| Crystal | Symmetry | Case | lab value | Theory | Remark | Result |
|---|---|---|---|---|---|---|
| O8 Sc1 Ta2 Y1 | C2 | +0.5% biaxial strain parallel to (001) | - | DFT (PBE) | - | cell volume per atom 12.0 Å^3/atom |
| Cu1 Pb2 Zr1 | P4/nmm | +3.6% biaxial strain parallel to (001) | - | DFT (PBEsol) | - | ε_⊥ (normal to the (001) plane) -3.703 % |
| Ba1 K1 Nb1 O6 Zr1 | F-43m | +0.8% biaxial strain parallel to (001) | - | HSE06@PBE | - | theoretical bandgap 4.17 eV |
| C3 Si2 | R3m | - | - | rev-vdW-DF2 | doubtful | N(E) within ~0.2 eV of E_F 0.147 states/eV per atom |
| cubic aluminium antimonide | - | - | Poisson's ratio 0.26 (polycrystal, 298 K), Knoop hardness 4 GPa, longitudinal speed of sound 4.85 km/s (298 K), transverse speed of sound 2.84 km/s, Debye temperature 292 K (referred to 0 K) | DFT (PBE) | - | ν (Hill average) 0.256; Vickers hardness (empirical model) 4.391 GPa; longitudinal sound velocity v_l (polycrystalline) 4.644 km s⁻¹; polycrystalline shear wave velocity 2.660 km s⁻¹; θ_D from elastic constants 283.0 K |
| F1 Na1 O3 | P2_13 | - | - | PBE0@PBE | - | theoretical bandgap 6.17 eV |
| Al2 Ba1 O6 Sn1 | R32 | P = 5 GPa | - | MACE-MPA-0 (machine-learned potential) | - | cell volume per atom 11.2 Å^3/atom |
| Al2 Lu1 O6 Sc1 | Pmma | P = 2 GPa | - | DFT (r2SCAN) | - | theoretical E_g (direct) 4.249 eV |
| rock-salt gallium mononitride | Fm-3m | - | GaN (zincblende, wurtzite): density 6.1 g/cm³ (300 K) | DFT (PBE) | - | density 7.149 g/cm^3; mean nearest-neighbour (NN) spacing 2.134 Å; lattice constant a 4.269 Å; average nearest-neighbor distance at the 6-coordinate Ga site 2.134 Å |
| TlI | - | sheet, +1.5% biaxial strain in its plane | - | LAK | - | E_vac − E_CBM 2.27 eV |
| Al3 Ni3 Y1 Zr2 | Imm2 | -1.2% biaxial strain parallel to (001) | - | DFT (PBE) | - | N(E) within ~0.4 eV of E_F 0.578 states/eV per atom; average in-plane stress (tensile positive) -2.573 GPa |
| gallium monoarsenide (GaAs) | P6_3/mmc | - | - | DFT (PBE) | - | N(E) within ~0.2 eV of E_F 0.448 states/eV per atom; ΔE relative to the WZ phase 323.0 meV atom⁻¹ |